Ho3Cu3AlSi2 [No. 62] was studied in r²SCAN, where its mean formation energy of a set of vacancies equals 1.73 eV.
Within r²SCAN, TcSi2CN3 [No. 62] is found to have a formation energy from the elements of -0.7 eV per atom.
Y3ZrTiSn3 [No. 188] was studied in r²SCAN, where its net magnetization equals 0.3 μB/atom.
Ba3ZnOs2O9 [No. 164] was studied in HSE06, where its calculated direct band gap equals 2.53 eV and its bandgap calculated with spin–orbit coupling (SOC) equals 2.25 eV.
spinel cadmium indium selenide [No. 227] was studied in r²SCAN, where its high-frequency dielectric constant ε_∞ (r2SCAN) equals 8.01.
LiSrYbAlSbSe2 [P63/mmc] was studied in r²SCAN, where its formation energy from the elements equals -1.5 eV per atom.
Within r²SCAN, Cu2NiTe2 [No. 11] is found to have a shear modulus μ of 25 GPa and an elastic modulus of 66 GPa.
Within r²SCAN+rVV10, Ba2RuH6 [No. 225] is found to have a formation energy from the elements of -0.7 eV per atom.
H_i in Sr2ScTaO6 [No. 14] was studied in r²SCAN (remark: may include the filling of a band), where its E_bind (single H interstitial) equals -2.47 eV.
NiFe2Si2O8 [No. 14] (element: O) was studied in r²SCAN+U, where its O vacancy formation energy E_vac at the surface equals 4.39 eV.
Experimentally, BaF2 (Fm-3m) has a volume of 19.86 Å³/atom (diffraction). frankdicksonite (barium fluoride) was studied in r²SCAN+rVV10, where its volume equals 20 Å³/atom.
Ag2HgGeSeS3 [No. 8] was studied in HSE06, where its calculated direct band gap equals 1.06 eV, its bandgap calculated with spin–orbit coupling (SOC) equals 1.05 eV, its density equals 5.71 g/cm^3 and its signed distance to the hull of all other phases (positive above) equals 14 meV/atom.
the Ni8Al2Si (116) surface [No. 139] (slab: large) was studied in RPBE, where its OH adsorption energy (RPBE) equals -0.30 eV, its CO adsorption energy (RPBE) equals -1.93 eV and its ΔE_OH* − ΔE_CO* calculated with RPBE equals 1.63 eV.
Ba5Ru2O9I2 [No. 194] was studied in r²SCAN+rVV10, where its shear modulus μ equals 24 GPa and its elastic modulus equals 62 GPa.
Within HSE06, Na3C26(BH4)2 [No. 1] is found to have a calculated E_gap of 0.0 eV.
Within r²SCAN+rVV10, NaCu9 [No. 147] is found to have a bulk elastic modulus of 44 GPa.
Zn2SnSiAs4 [No. 82] was studied in G0W0 with spin-orbit coupling, where its calculated E_gap equals 1.3 eV.
Within r²SCAN, RbBa2AgHg2Se2S2F2 [No. 12] is found to have a bulk elastic modulus of 31 GPa.
Pr3Ta3N8 [P21/c] was studied in r²SCAN, where its formation energy from the elements equals -1.5 eV per atom.
Within RPBE, the Ni4O3 (110) surface [No. 10] is found to have a ΔE_H (RPBE) of -0.41 eV.
Zr9S2 [I41/amd] was studied in r²SCAN, where its formation energy from the elements equals -0.7 eV per atom.
ScPtAl [No. 62] was studied in HSEsol, where its mean formation energy of a set of vacancies equals 2.12 eV.
Li2CaTiO4 [P3121] was studied in r²SCAN, where its shear modulus μ equals 39 GPa and its elastic modulus equals 98 GPa.
Within PBEsol, for its lowest face, Ni2Cu7Be8Pb [No. 129] is found to have a specific surface energy of 0.33 J m-2 and a work function Φ of 4.14 eV.